epsilon-Ag2V4O11 (C2/m), +3% uniaxial strain along [001], other dimensions held by DFT (PBE) -> energy relative to the unstrained cell 2.510 meV/atom, uniaxial stress, positive in tension 2.465 GPa
InF3 (R-3c, No. 167) by PET-OMat-S+D3(BJ) (machine-learned potential) -> bulk modulus 24 GPa
CaBa3Cl8 (Pm-3m, No. 221) by PET-MAD-S 1.6+D3(BJ) (machine-learned potential) -> formation energy -3.0 eV/atom
t-Se, under uniaxial strain of -4.5% in the [1-100] direction by PBE+D3(BJ) -> lattice constant a 3.941 Å, lattice constant c 5.176 Å, density 5.483 g/cm³, mean distance to the nearest neighbour 2.448 Å, shortest distance from Se to its first shell of neighbours 2.448 Å, longest distance from Se to its first shell of neighbours 2.461 Å; vs observed: unstrained Se (hexagonal chains, P3121): density = 4.81 g/cm³ (298 K); unstrained Se (hexagonal, P3121): a = 4.366, c = 4.959 Å (298 K)
LaLiO2 (P4/mmm, No. 123) by PBE+D3(BJ) -> lowest optical phonon at the zone centre (negative if imaginary) -239.3 cm⁻¹
Pb2SSe, sheet, on the lattice of Sn2SSe by rev-vdW-DF2 -> mean distance to the nearest neighbour 2.849 Å, height between the outermost atoms 8.923 Å, mean distance from the Pb site to its 3 nearest neighbours 2.954 Å
InGa3Al2P2As4 (P1), +2% uniaxial strain along [100], other dimensions held by HSE06@PBE -> calculated band gap 1.7 eV
alpha-GeSe, under uniaxial strain of -1.5% in the [001] direction by GW (G0W0@PBE) -> calculated smallest direct gap 1.150 eV; vs observed: unstrained GeSe (Pnma): smallest direct gap = 1.15 eV (single crystal, room-temperature absorption)
orthorhombic tridymite (SiO2) (C2221), -0.5% uniaxial strain along [100] by DFT (PBE) -> mean electron effective mass 0.55 m_e; vs observed: SiO2 (amorphous): electron mass = 0.5 m_e (film, tunnelling effective mass, thermally grown thin oxide, Fowler-Nordheim tunnelling)
PtPdSi2 (Pmn21), at 12 GPa by MACE-MPA-0 (machine-learned potential) -> volume 14 Å³/atom
Sr3Ba3Cs2 (R3m, No. 160), under uniaxial strain of +2% in the [0001] direction by DFT (PBE) -> calculated band gap 0.0 eV
Sn2Cu3Ag2Pd (Pm, No. 6), under +3% shear between [010] and [001] by LDA (VWN) -> density of states within about 0.2 eV of the Fermi level 0.302 states/eV per atom
ZnZrO3 (Pm-3m), at 6 GPa by RPBE (remark: doubtful) -> density of states within about 0.2 eV of the Fermi level 0.198 states/eV per atom
W6BaO18 (P6mm, No. 183), -3% isotropic strain within the (0001) plane by r2SCAN meta-GGA -> density of states within about 0.4 eV of the Fermi level 0.131 states/eV per atom
SnMgS2 (P4/nmm, No. 129), P = 2 GPa by DFT-LDA -> hole mass (harmonic mean over directions) 0.886 m_e
4H-SiC (P63mc), at 4 GPa by r2SCAN meta-GGA -> volume 10 Å³/atom; vs observed: SiC (R3m) at ambient pressure: volume = 10.35 Å³/atom (diffraction)
NiCo4Si10 (Immm, No. 71), under +1.8% shear between [100] and [001] by GFN1-xTB (tight binding) -> energy relative to the unstrained cell 0.322 meV/atom, shear stress 0.437 GPa
InAg2Sb (Pmma, No. 51) by MACE-MPA-0 (machine-learned potential) -> formation energy 0.0 eV/atom
ZnCd3S4 (P-43m, No. 215) by B3LYP -> calculated smallest direct gap 2.534 eV
FeCo3 (P4/mmm, No. 123), using the Pt3Fe cell parameters by r2SCAN meta-GGA -> density of states within about 0.4 eV of the Fermi level 1.059 states/eV per atom, spin polarisation near the Fermi level -38.22 %, largest spin moment on one atom 3.332 μB
PbCsF3 (Pm-3m, No. 221), using the CsCaF3 cell parameters by PET-OMat-S (machine-learned potential) -> lowest optical phonon at the zone centre (negative if imaginary) -128.9 cm⁻¹
rhombohedral NbKO3 (R3m, No. 160) by WC -> calculated band gap 2.3 eV
WC-type NbN, (0001)-plane biaxial strain: +1%, cell clamped out of plane by DFT (PBE) -> density of states within about 0.2 eV of the Fermi level 0.118 states/eV per atom, energy relative to the unstrained cell 4.888 meV/atom, mean in-plane stress, positive in tension 7.341 GPa
Ti3ZrSi8 (Amm2, No. 38) by DFT (PBEsol) -> formation energy -0.7 eV/atom